formula	symmetry	case	theory	calculated direct gap E_g,dir [eV]	measured
GaAl₂N₃	#156	uniaxial strain ∥ [0001]: -1%	r²SCAN0	5.502	GaAl2N3 (alloy, P63mc): band gap 4.87 eV (film, optical transmittance and reflectance)